MnCrO4 in Cmmm, orthorhombic / r²SCAN+U / calculated band-gap energy 0.13 eV
BaCu2As4 in I4/mmm / DFT-r2SCAN / calculated band-gap energy 0.00 eV
SrNi2AsP in P4/nmm, tetragonal / DFT-r2SCAN / calculated band-gap energy 0.00 eV
NaAgHfF6 in P-6, hexagonal / DFT-HSE06 / calculated band-gap energy 5.54 eV
vacancy-ordered double perovskite Rb2TeBr6 in Fm-3m / DFT-HSE06 / calculated band-gap energy 2.42 eV [experimental value: band gap 2.19 eV (experimental optical value tabulated in a review)]
V in Pm-3n, cubic, non-spin-polarized / DFT-PBE / calculated band-gap energy 0.00 eV [experimental value: V (phase not stated): band gap 0 eV (metallic, no gap)]
CsNaPtP2 in Cmcm, orthorhombic / DFT-HSE06 / calculated band-gap energy 0.96 eV
CsCuZrTe3 in Cmcm, orthorhombic / r²SCAN+rVV10 / calculated band-gap energy 0.00 eV
IrZn3 in P63/mmc / DFT-r2SCAN / calculated band-gap energy 0.00 eV
LiNiO2 in C2/m, monoclinic / r²SCAN+rVV10 / calculated band-gap energy 0.00 eV [experimental value: LiNiO2 (R-3m): band gap 0.4 eV (powder)]
NaLiFe2O4 in P4122, tetragonal / r²SCAN+U / calculated band-gap energy 1.93 eV
LiMnCrF6 in P312, trigonal / DFT-r2SCAN / calculated band-gap energy 2.78 eV